According to r2SCAN+U+rVV10, WFeO4Br (Imm2) has a largest site-resolved magnetic moment of 3.88 μ_B, a volume magnetization μ0M of 0.00 T and a lowest energy among non-FM spin configurations, referenced to FM of -12 meV per magnetic atom. At the PBE level, ArCrI3 (P63/mmc) shows a largest site-resolved magnetic moment of 2.86 μ_B, a volume magnetization μ0M of 0.00 T and a lowest energy among non-FM spin configurations, referenced to FM of -44 meV per magnetic atom. At the r²SCAN level, U5ON4 (P-1) shows a largest site-resolved magnetic moment of 1.65 μ_B, a volume magnetization μ0M of 0.00 T, an absolute DOS spin polarization at EF of 0.0 % and a lowest energy among non-FM spin configurations, referenced to FM of -28 meV per magnetic atom. At the PBE level, Co2Li (Fd-3m) shows a largest site-resolved magnetic moment of 1.69 μ_B, a volume magnetization μ0M of 0.96 T, an absolute DOS spin polarization at EF of 65 % and a lowest energy among non-FM spin configurations, referenced to FM of 108.6 meV per magnetic atom. According to r2SCAN+rVV10, Y2TcO4 (Cmce) has a largest site-resolved magnetic moment of 1.52 μ_B, a volume magnetization μ0M of 0.00 T and a lowest energy among non-FM spin configurations, referenced to FM of -298 meV per magnetic atom. According to r²SCAN, YMn4Ag3 (P4/mmm) has a largest site-resolved magnetic moment of 4.06 μ_B, a volume magnetization μ0M of 0.00 T, an absolute DOS spin polarization at EF of 0.0 % and a lowest energy among non-FM spin configurations, referenced to FM of -273 meV per magnetic atom. According to r2SCAN+U+rVV10, MnPO4·6H2O (P1) (remark: the magnetic order is undecided) has a largest site-resolved magnetic moment of 3.41 μ_B, a volume magnetization μ0M of 0.25 T and a lowest energy among non-FM spin configurations, referenced to FM of 0.0 meV per magnetic atom. According to r2SCAN+U, NiFeF6 (C2/c) has a largest site-resolved magnetic moment of 4.01 μ_B, a volume magnetization μ0M of 0.00 T and a lowest energy among non-FM spin configurations, referenced to FM of -26.2 meV per magnetic atom. According to r2SCAN+rVV10, NiAs-type manganese selenide has a largest site-resolved magnetic moment of 4.30 μ_B, a volume magnetization μ0M of 0.00 T and a lowest energy among non-FM spin configurations, referenced to FM of -192 meV per magnetic atom. At the PBE level, Be3NiMn2 (P63/mmc) shows a largest site-resolved magnetic moment of 2.66 μ_B, a volume magnetization μ0M of 0.00 T, an absolute DOS spin polarization at EF of 0.0 % and a lowest energy among non-FM spin configurations, referenced to FM of -205 meV per magnetic atom. According to r2SCAN+U, Ni2ZnO4 (P4122) has a largest site-resolved magnetic moment of 1.63 μ_B, a volume magnetization μ0M of 0.34 T and a lowest energy among non-FM spin configurations, referenced to FM of 4 meV per magnetic atom. At the PBE level, MgMnF4 (Cmc21) shows a largest site-resolved magnetic moment of 4.21 μ_B, a volume magnetization μ0M of 0.00 T and a lowest energy among non-FM spin configurations, referenced to FM of -23 meV per magnetic atom. At the r²SCAN level, UFeB2 (Pnma) shows a largest site-resolved magnetic moment of 1.53 μ_B, a volume magnetization μ0M of 0.38 T and an absolute DOS spin polarization at EF of 46 %. At the r2SCAN+rVV10 level, MnNiO3 (Cmcm) (remark: the magnetic order is undecided) shows a largest site-resolved magnetic moment of 2.68 μ_B, a volume magnetization μ0M of 0.00 T, an absolute DOS spin polarization at EF of 0.0 % and a lowest energy among non-FM spin configurations, referenced to FM of -53 meV per magnetic atom. Measurements on MnNiO3 (R-3) find an ordered moment of 2.2 μB (for Mn, neutron diffraction). Measurements on MnNiO3 (ilmenite, R-3) find a saturation magnetisation of 0.126 T (298 K). At the r2SCAN+D4 level, CuCd(OH)4 (Pm) shows a largest site-resolved magnetic moment of 0.70 μ_B, a volume magnetization μ0M of 0.00 T and a lowest energy among non-FM spin configurations, referenced to FM of -6 meV per magnetic atom. According to r2SCAN+U, Mn3Cs4Cl12 (Im-3m) has a largest site-resolved magnetic moment of 4.07 μ_B, a volume magnetization μ0M of 0.28 T, an absolute DOS spin polarization at EF of 100 % and a lowest energy among non-FM spin configurations, referenced to FM of 47.5 meV per magnetic atom. At the r²SCAN level, ThMn12-type Fe12Y shows a largest site-resolved magnetic moment of 2.88 μ_B, a volume magnetization μ0M of 2.07 T, an absolute DOS spin polarization at EF of 57 % and a lowest energy among non-FM spin configurations, referenced to FM of 192 meV per magnetic atom. At the PBE level, Mn3Nb3Ge2Sb (P-62m) shows a largest site-resolved magnetic moment of 2.47 μ_B, a volume magnetization μ0M of 0.16 T, an absolute DOS spin polarization at EF of 5 % and a lowest energy among non-FM spin configurations, referenced to FM of -91 meV per magnetic atom. According to r2SCAN+U, CoMgF6 (P-31c) has a largest site-resolved magnetic moment of 0.89 μ_B, a volume magnetization μ0M of 0.00 T and a lowest energy among non-FM spin configurations, referenced to FM of -1 meV per magnetic atom. According to r2SCAN+rVV10, Pt2NaO4 (P-1) has a largest site-resolved magnetic moment of 0.45 μ_B, a volume magnetization μ0M of 0.00 T and a lowest energy among non-FM spin configurations, referenced to FM of -4 meV per magnetic atom. According to r²SCAN, LiY2NiO6 (P21/c) has a largest site-resolved magnetic moment of 0.16 μ_B, a volume magnetization μ0M of 0.11 T, an absolute DOS spin polarization at EF of 100 % and a lowest energy among non-FM spin configurations, referenced to FM of 27 meV per magnetic atom. At the r²SCAN level, Ag2Fe4S7 (C2) shows a largest site-resolved magnetic moment of 3.36 μ_B and a volume magnetization μ0M of 0.00 T. According to r²SCAN, KMnFeS3 (C2221) has a largest site-resolved magnetic moment of 4.22 μ_B and a volume magnetization μ0M of 0.73 T. At the PBEsol level, Cr4Fe5Ge2 (R-3m) shows a largest site-resolved magnetic moment of 1.39 μ_B, a volume magnetization μ0M of 0.34 T, an absolute DOS spin polarization at EF of 32 % and a lowest energy among non-FM spin configurations, referenced to FM of 18 meV per magnetic atom. According to r²SCAN, TiFe5S8 (R-3m) has a largest site-resolved magnetic moment of 3.30 μ_B, a volume magnetization μ0M of 0.11 T, an absolute DOS spin polarization at EF of 40 % and a lowest energy among non-FM spin configurations, referenced to FM of -296 meV per magnetic atom. According to r2SCAN+U+rVV10, double perovskite cesium sodium iron chloride has a largest site-resolved magnetic moment of 4.09 μ_B, a volume magnetization μ0M of 0.00 T and a lowest energy among non-FM spin configurations, referenced to FM of -6 meV per magnetic atom. Measurements on it find an ordered moment of 3.4 μB (for Fe, 1.5 K, neutron powder diffraction). According to r²SCAN, Co3Lu (R-3m) has a largest site-resolved magnetic moment of 1.85 μ_B, a volume magnetization μ0M of 0.88 T, an absolute DOS spin polarization at EF of 63 % and a lowest energy among non-FM spin configurations, referenced to FM of 68 meV per magnetic atom. According to r2SCAN+rVV10, SnMn4Cs2As2 (I4/mmm) has a largest site-resolved magnetic moment of 4.10 μ_B, a volume magnetization μ0M of 0.00 T and a lowest energy among non-FM spin configurations, referenced to FM of -262 meV per magnetic atom. At the r2SCAN+U level, MnCoCuF6 (P1) shows a largest site-resolved magnetic moment of 4.18 μ_B, a volume magnetization μ0M of 0.74 T and a lowest energy among non-FM spin configurations, referenced to FM of -31 meV per magnetic atom. At the r2SCAN+U level, Na5V2N2F10 (P-1) shows a largest site-resolved magnetic moment of 1.67 μ_B, a volume magnetization μ0M of 0.04 T and a lowest energy among non-FM spin configurations, referenced to FM of -108 meV per magnetic atom. At the r2SCAN+U level, Mo2KCsF6 (F-43m) (remark: the magnetic order is undecided) shows a largest site-resolved magnetic moment of 3.42 μ_B and a volume magnetization μ0M of 0.12 T. According to PBE, NpPdTe (P63/mmc) has a largest site-resolved magnetic moment of 4.17 μ_B, a volume magnetization μ0M of 0.81 T, an absolute DOS spin polarization at EF of 56 % and a lowest energy among non-FM spin configurations, referenced to FM of 24.9 meV per magnetic atom.